- Ge4C (I-4m2): PBE enthalpy of formation 0.43 eV atom⁻¹
- N2 O3 Ti3 (No. 36): PBE V/N 11.7 Å³/atom
- manganese gallium nitride (No. 221), (001) in-plane biaxial strain of +1.6%: r²SCAN magnetization M 1.72 μ_B/atom
- TaNbCo4 (P-6m2): PBE near-Fermi-level density of states (DOS, window half-width ≈ 0.4 eV) 1.435 states/eV per atom, spin polarisation near the Fermi level -0.99 %, maximum spin magnetic moment on a single atom 0.059 Bohr magnetons
- TiSn (P63/mmc): rSCAN (remark: doubtful) near-Fermi-level density of states (DOS, window half-width ≈ 0.2 eV) 0.813 states/eV per atom
- Ge7 S2 Se6 Sn1 (No. 6), (001) in-plane biaxial strain of -1.6%: rev-vdW-DF2 longest Sn bond length in the first coordination shell 2.772 Å, (001) out-of-plane strain 0.611 %
- copper indium tin oxide (CuInSn2O6) (No. 25), uniaxial strain ∥ [001]: -1.2%: MACE-MPA-0 (machine-learned potential) energy relative to the unstrained structure 0.554 meV atom⁻¹, uniaxial stress (tension positive) -1.005 GPa
- Y4Pd4InBi (P4/m): WC near-Fermi-level density of states (DOS, window half-width ≈ 0.2 eV) 0.640 states/eV per atom
- chromium germanide (Cr3Ge) (No. 221), (111) in-plane biaxial strain of -0.75%: PBEsol cell length a 3.609 Å, ρ 8.080 g/cm^3, mean nearest-neighbour (NN) spacing 2.538 Å, minimum first-shell distance around Cr 2.538 Å, longest Cr bond length in the first coordination shell 2.565 Å, (111) out-of-plane strain 0.855 %; vs observed: unstrained Cr3Ge (cubic, Pm-3n): density 7.68 g/cm³ (theoretical)
- magnesium zinc oxide (Mg3ZnO4) (No. 65), (001) in-plane biaxial strain of -3%: rigid-ion Morse (force field) (remark: without LO-TO splitting) highest phonon wavenumber at q = 0 (without LO–TO splitting) 746 cm⁻¹
- KF (Fm-3m): r²SCAN ρ 2.568 g/cm^3, mean nearest-neighbour (NN) spacing 2.658 Å, cell length a 5.316 Å, mean bond length between the F site and its 6 nearest neighbours 2.658 Å; vs observed: density 2.524 g/cm³ (halite type, X-ray density), a = 5.36 Å (rock salt, X-ray diffraction)
- Ca4 Ge1 N4 (No. 14): r2SCAN+D3(BJ)-ATM direction-averaged hole mass m_h (harmonic mean) 1.218 m0
- As5 Nb6 P1 (No. 5), (001) in-plane biaxial strain of +1%: PBE calculated energy gap 0.00 eV
- bismuthyl bromide (No. 62), (001) in-plane biaxial strain of +0.75%: r²SCAN longest Bi bond length in the first coordination shell 2.261 Å, (001) out-of-plane strain -0.443 %
- epsilon-TiH2 (I4/mmm): LAK V/N 7.3 Å³/atom; vs observed: volume 7.25 Å³/atom (diffraction)
- vanadium iron carbide (VFeC) (No. 156), at p = 8 GPa: PBEsol V/N 9.5 Å³/atom
- α-zirconium monosilicide: PBEsol near-Fermi-level density of states (DOS, window half-width ≈ 0.2 eV) 0.257 states/eV per atom
- mercury(II) sulfate (No. 216): r2SCANh calculated energy gap 3.00 eV; vs observed: HgSO4 (Pmn21): band gap 4.13 eV (298 K, UV-Vis-NIR transmittance)
- yttrium zinc chromium oxide (Y2ZnCrO6) (No. 14): PBE+U enthalpy of formation -2.97 eV atom⁻¹
- tungsten molybdenum telluride (WMoTe4) (No. 187), (0001) in-plane biaxial strain of +1%: HSE06@PBE calculated direct gap E_g,dir 1.378 eV
- rhombohedral elemental bismuth, (0001)-plane biaxial strain: -1.5%, cell clamped out of plane: PBEsol (remark: without LO-TO splitting) highest phonon wavenumber at q = 0 (without LO–TO splitting) 98 cm⁻¹; vs observed: unstrained Bi (rhombohedral (A7), R-3m): highest zone-centre phonon 98 cm⁻¹ (Raman)
- magnesium zinc chloride (MgZn3Cl8) (No. 71): PET-MAD-S 1.6+D3(BJ) (machine-learned potential) enthalpy of formation -1.56 eV atom⁻¹
- tin tungsten oxide (SnWO5) (No. 6): PBE (remark: doubtful) average electronic part of the relative permittivity 5.804, mean long-wavelength refractive index 2.409
- CsCl-type LiAg (No. 221): r2SCAN+D3(BJ) near-Fermi-level density of states (DOS, window half-width ≈ 0.2 eV) 0.283 states/eV per atom, mean Fermi velocity ⟨v_F⟩ 10.54 10⁵ m/s, G_VRH 14.98 GPa, polycrystalline Young's modulus (Hill) 40.98 GPa, elastic stiffness constant C11 55.90 GPa, elastic stiffness constant C12 49.52 GPa